First-principles data

When Al2HfF8 in C2/m, #12 (-2% equibiaxial strain in (010)) is calculated with PBEsol (remark: doubtful), the effective mass of electrons is 4.26 m0.
In experiments on C4N5S3 (P-1), the volume is 14.26 Å³/atom (293 K, diffraction). We ran r2SCAN+D3(BJ) on C4N5S3 in P-1, #2 and found that its cell volume per atom is 14 Å^3/atom.
We ran r2SCAN on TaWRh4Ni2 in Amm2 and found that its calculated energy band gap is 0.0 eV.
When rock salt RaO is calculated with PBEsol, the cell parameter a is 5.674 Å, the calculated density is 8.801 g/cm³, the mean nearest-neighbor separation is 2.837 Å and the shortest Ra–X distance (X any atom) is 2.837 Å.
When NiRuGeSi in P21, #4 is calculated with WC, the calculated energy band gap is 0.0 eV.
We ran r2SCAN on K2Mg2SbBi in P4mm, #99 and found that its cell volume per atom is 33 Å^3/atom.
Measurements on Co2Nb (Fd-3m) find a formation enthalpy of -13.7 kcal/mol (298 K). We ran r2SCAN on Co2Nb in I41/amd, #141 (remark: doubtful: it includes the strain energy of another functional's geometry) and found that its formation energy from the elements is 0.0 eV per atom.
When Heusler Fe2TiGe is calculated with HSEsol, the cell volume per atom is 11 Å^3/atom.
We ran PBEsol on CrP in I41md, #109 (at the lattice parameters of VP) and found that its magnetization M is 0.2 Bohr magnetons per atom.
We ran r2SCAN+SOC on Cu2RhIrMo4 in P4/mmm, #123 (-4.5% equibiaxial strain in (001)) and found that its DOS within ~0.2 eV of EF is 0.826 states/eV per atom.
When CuGeO3 in R3c, #161 is calculated with LDA (remark: doubtful: it includes the strain energy of another functional's geometry), the formation energy from the elements is -1.4 eV per atom.
As measured, NbSrNO2 (perovskite, I4/mcm) at ambient pressure has a band gap of 1.8 eV (powder, UV-vis diffuse reflectance spectroscopy). We ran r2SCAN on NbSrNO2 in Ima2, #46 (P = 15 GPa) and found that its calculated lowest direct bandgap is 1.527 eV.
We ran PBEsol on InCs2Br5 in P4/mmm, #123 and found that its formation energy from the elements is -1.5 eV per atom.
We ran rev-vdW-DF2 on F in I4/m, #87 (remark: doubtful: two programs disagree under rev-vdW-DF2) and found that its cell volume per atom is 16 Å^3/atom.
We ran LDA on PtCo4Mo in F-43m, #216 (+3% equibiaxial strain in (001)) (remark: doubtful) and found that its cell volume per atom is 12 Å^3/atom.
We ran r2SCAN on CdSiCl6 in R-3, #148 and found that its formation energy from the elements is -1.1 eV per atom.
When Hf3GeO in Cmcm is calculated with PET-OMAD-S (machine-learned potential), the cell volume per atom is 16 Å^3/atom.
We ran r2SCAN on TiCsI3 in P63/mmc, #194 (+1% equibiaxial strain in (10-10)) and found that its magnetization M is 0.4 Bohr magnetons per atom.
We ran rev-vdW-DF2 on In2Ga2SSe5 in P-3m1 and found that its formation energy from the elements is -0.5 eV per atom.
We ran r2SCAN on InMg2NaSe4 in Ama2, #40 and found that its formation energy from the elements is -1.2 eV per atom.
We ran r2SCAN on ordered Cd0.5Zn0.5Se0.75Te0.25 in C2, #5 (+1% equibiaxial strain in (001)) and found that its effective mass of electrons is 0.10 m0.
When ZnCd2PbSe4 in P1, #1 (P1-type order, 54% pairs of dissimilar atoms) is calculated with r2SCAN, the formation energy from the elements is -0.7 eV per atom.
When Pb2Ga4Ba3 in C2/m, #12 is calculated with SevenNet-l3i5 (machine-learned potential), the cell volume per atom is 33 Å^3/atom.
When Sn4Ti6Zr in R-3m, #166 is calculated with r2SCAN, the DOS within ~0.4 eV of EF is 0.988 states/eV per atom.
We ran BEEF-vdW on TaW2Co in Fm-3m (remark: not the ground state) and found that its formation energy from the elements is 0.3 eV per atom.
We ran BEEF-vdW on Ge6Se5Te in C2/m and found that its calculated lowest direct bandgap is 0.369 eV.
We ran PBEsol on ordered AlSb0.5As0.5 in R-3m, #166 and found that its formation energy from the elements is 0.0 eV per atom.
When Ni2Pd2Au3In2 in P-1 (P-1 order with 57% unlike pairs) is calculated with PBEsol, the DOS within ~0.4 eV of EF is 0.514 states/eV per atom and the relative energy E_rel (reference: Cm ordering) is -4.034 meV atom⁻¹.
When ordered Al0.25Ga0.75SBr in Cm, #8 is calculated with r2SCAN (remark: doubtful), the hole effective mass (harmonic mean over directions) is 1.275 m0.
We ran r2SCAN on MnV5B8 in C2 (-1% biaxial strain in the (100) plane) (remark: doubtful) and found that its magnetization M is 0.2 Bohr magnetons per atom.
When Pb3In2Mg3 in Immm, #71 is calculated with rSCAN, the DOS within ~0.2 eV of EF is 0.409 states/eV per atom.
When ordered Si0.5Ge0.375Sn0.125 in Amm2, #38 (P = 1 GPa) is calculated with PBEsol, the cell volume per atom is 22 Å^3/atom.